Computed values

Formula  Symmetry  System  Method  Remark  Cell volume per atom [Å3/atom]  expt.
Ga6Al2P7As  P3m1  +0.75% biaxial strain in the (0001) plane  r2SCAN  -  21  -
lithium metathioborate (LiBS₂)  R3m, #160  at 8 GPa  PW91  -  14  -
strontium zirconium oxide (SrZrO₃)  Imma, #74  -  rev-vdW-DF2  -  14  SrZrO3 (Pnma): volume = 13.79 Å³/atom (diffraction)
Cs₂AuPBr₆  P4/mmm, #123  -  PBEsol  -  30  -
ordered Ge₀.₃₇₅Si₀.₆₂₅  Cm, #8  at 4 GPa  Tersoff (force field)  -  20  -
LuNi₅  P6/mmm, #191  -2.4% biaxial strain in the (11-20) plane  MACE-MPA-0 (machine-learned potential)  -  13  unstrained LuNi5 (P6/mmm): volume = 13.39 Å³/atom (diffraction)
Nb2TiVO8  Cm  +1.5% uniaxial strain along [001]  LDA  -  12  -
SiGe5N8  Pm  +2.4% uniaxial strain along [010]  PBE  -  13  -
Li₄TiCO₆  C2, #5  -1% biaxial strain in the (001) plane  MACE-MPA-0 (machine-learned potential)  -  10  -
ScBiO₃  I4/mcm, #140  -  PBE  -  16  ScBiO3 (C2): volume = 13.73 Å³/atom (diffraction)
Pb2TiNbO6  P4/mmm  -  PBEsol  -  13  -
TiNbAl₂  R-3m, #166  -  PET-OMat-S (machine-learned potential)  -  17  -
PbGeO3  Cm  +2% uniaxial strain along [100]  PBE  doubtful: it relaxed to a cell whose proportions differ from the given one's by over 8%  17  unstrained PbGeO3 (R-3): volume = 17.08 Å³/atom (293 K, diffraction)
SnGeSi  P3m1, #156  -  PBEsol  -  25  -
Ta₃MoO₆  R3, #146  +1% uniaxial strain along [0001]  PBEsol  -  11  -
CrNiAs  P-62m, #189  -  LDA  -  12  volume = 13.09 Å³/atom (diffraction)
In₄GaPSb₄  Cm, #8  -2% biaxial strain in the (010) plane  r2SCAN  -  31  -
CoPtPd₂Si₄  Pm, #6  +1% uniaxial strain along [010]  PET-OMat-S (machine-learned potential)  -  14  -
BiTaSe₄  P-6m2, #187  -  PBE+D3(BJ)  -  24  -
IrAg₂CuAl₂  P-4m2, #115  at 16 GPa  PBEsol  -  16  -
CdHgZnTe₃  P3m1, #156  -3.6% biaxial strain in the (0001) plane  Stillinger-Weber (force field)  -  31  -
Heusler NbRu₂Al  -  -  SevenNet-0 (machine-learned potential)  -  15  volume = 14.43 Å³/atom (diffraction)
B₂NAs  P-6m2, #187  -  LDA  -  13  -
Ca₂AlNbS₆  R3, #146  -  PBE  -  24  -